First-principles data

## tetragonal Cu1 Pt2 Zr1 (I4/mmm)
PBEsol results
D(E) averaged from about 0.2 eV below to about 0.2 eV above EF: 0.389 states/eV per atom
mean Fermi velocity ⟨vF⟩: 5.521 10⁵ m/s

## orthorhombic Cu3 In2 (Fddd)
PBEsol results
D(E) averaged from about 0.2 eV below to about 0.2 eV above EF: 0.323 states/eV per atom

## tetragonal Au1 Pb3 Pd12 (P4/mmm)
PET-OMat-S (machine-learned potential) results
remark: without LO-TO splitting
highest Γ-point phonon frequency: 178 cm-1

## CdHgZn4O6 (P3m1)
PBEsol results
volume: 13.3 Å^3/atom

## V2Re7 (P-3m1)
MACE-MPA-0 (machine-learned potential) results
formation energy: -0.03 eV/atom

## monoclinic Cd3 Mg1 Se5 Te1 Zn2 (Cm)
r2SCAN results
effective mass of electrons: 0.12 mₑ

## rhombohedral Ag2 Cl6 Hf1 (R-3)
r²SCAN+D3(BJ) results
directionally averaged hole effective mass (harmonic mean): 2.256 mₑ
polycrystalline shear modulus in the Voigt-Reuss-Hill approximation: 7.80 GPa
Young's modulus E in the Hill approximation: 21.13 GPa
C11: 34.99 GPa
C12: 22.57 GPa

## monoclinic Ir1 O8 S1 Se1 (Cm)
HLE16 results
net magnetic moment μ: 0.09 μB per atom

## orthorhombic C6H6N2O2 (Pna21)
r²SCAN+D3(BJ)-ATM results
effective mass of electrons: 2.89 mₑ

## tetragonal Co3 Cr2 (I4/mmm)
r2SCAN results
remark: doubtful
volume: 10.7 Å^3/atom

## rhombohedral Pd1 Ta1 (R-3m)
PBEsol+DMFT results
largest long-lived d-shell local moment in the paramagnetic state: 0.016 μ_B
largest instantaneous d-electron local moment: 0.780 μ_B
quasiparticle mass renormalization: 1.011

## tetragonal Pb1 Ta1 Y1 (P4/nmm), in the unit cell of YTaGe
PBEsol results
theoretical VBM–CBM gap: 0.00 eV

## orthorhombic Cu1 Ni1 Pd4 Sn2 (Pmmm), +1.5% [010]/[001] shear strain
PBEsol results
D(E) averaged from about 0.2 eV below to about 0.2 eV above EF: 0.390 states/eV per atom
strain energy: 0.810 meV atom⁻¹
shearing stress (τ): 1.161 GPa

## wurtzite-stannite MgCu2SiS4, (001) plane strained biaxially by -0.5%
LDA results
theoretical Eg^dir: 1.537 eV
lab value: unstrained MgCu2SiS4 (Pmn21): optical gap = 3.2 eV (at an unstated temperature, by diffuse reflectance)

## monoclinic Al1 K1 Se1 Te1 (Cc)
r2SCAN results
theoretical VBM–CBM gap: 3.09 eV

## TaPtSi (F-43m)
r2SCAN results
formation energy: -0.36 eV/atom

## hexagonal Mn1 N3 Sr3 (P63/m), (0001) plane strained biaxially by -0.5%
PBEsol results
remark: doubtful
near-EF spin polarization: 53.93 %

## tetragonal Li1 Na1 Ra1 Sn1 Te4 (I-4)
PBEsol results
median of the optical transition energies: 3.963 eV

## tetragonal Ga2 Li1 P1 Se2 (I-4m2)
HSE06+BSE results
median of the optical transition energies: 5.098 eV

## Ni3Zn (I4/mmm)
r2SCAN results
volume: 11.0 Å^3/atom

## tetragonal Hf3 Sb2 Sc1 (P-4m2)
HSE06 results
D(E) averaged from about 0.2 eV below to about 0.2 eV above EF: 0.603 states/eV per atom

## LuNb2Al4 (I4/mmm), +1% biaxial strain in the (001) plane
PBEsol results
D(E) averaged from about 0.2 eV below to about 0.2 eV above EF: 0.516 states/eV per atom
strain energy: 2.944 meV atom⁻¹
half-trace of the in-plane stress tensor (compression negative): 2.385 GPa

## rhombohedral Ba6 Mo1 O12 W1 (R-3), (10-10)-plane biaxial strain: +2%, cell clamped out of plane
r2SCAN results
remark: doubtful: two programs disagree under PBEsol
strain energy: 7.741 meV atom⁻¹

## Heusler TiRu2Ga (Fm-3m)
r2SCAN results
mass per unit volume: 9.510 g/cm3
nearest-neighbor distance averaged over all atoms: 2.627 angstrom
unit-cell parameter a: 6.067 angstrom
average of the 8 shortest interatomic distances from the Ru site: 2.627 angstrom

## orthorhombic B1 Fe1 Pt2 (Pnma)
r2SCAN results
net magnetic moment μ: 0.77 μB per atom

## B1 ScN, (001) plane strained biaxially by -0.5%
r2SCAN results
strain energy: 0.974 meV atom⁻¹
half-trace of the in-plane stress tensor (compression negative): -2.407 GPa

## ZrSiS (P4/nmm), -2% biaxial strain in the (110) plane
r2SCAN results
strain energy: 14.26 meV atom⁻¹
half-trace of the in-plane stress tensor (compression negative): -6.971 GPa

## monoclinic Al1 Mg2 Na1 S3 Se1 (Cm), (010) plane strained biaxially by -2%
HSE06 results
volume: 23.1 Å^3/atom

## monoclinic Hf2 Ni1 Sb1 Ti4 (Pm), (100) plane strained biaxially by +0.8%
HSE12s results
theoretical VBM–CBM gap: 0.00 eV

## orthorhombic Bi1 O4 Sb1 (Cmmm)
r2SCAN results
volume: 14.3 Å^3/atom
lab value: Bi1 O4 Sb1 (C2/c): volume = 12.86 Å³/atom (293 K, diffraction)

## hexagonal Ga1 Pt2 (P63/mmc)
PBEsol results
bulk modulus K: 226 GPa

## trigonal Mo1 S6 W1 (P3m1)
r2SCAN results
volume: 27.5 Å^3/atom